First-principles data

## BaAl2Ti2O8 in P-3
r2SCAN with spin–orbit coupling results
bandgap (r2SCAN, SOC included): 5.29 eV

## BaHfS3 in Pm-3m, cubic
r2SCAN with spin–orbit coupling results
bandgap (r2SCAN, SOC included): 0.91 eV

## Ba2OTe in P4/nmm, tetragonal
r2SCAN with spin–orbit coupling results
bandgap (r2SCAN, SOC included): 1.97 eV
measured: optical gap = 2.93 eV (for light polarised perpendicular to c, at an unstated temperature, by optical absorption, on a thin flake of a single crystal)

## In3Te3I in Pnma
r2SCAN with spin–orbit coupling results
bandgap (r2SCAN, SOC included): 1.51 eV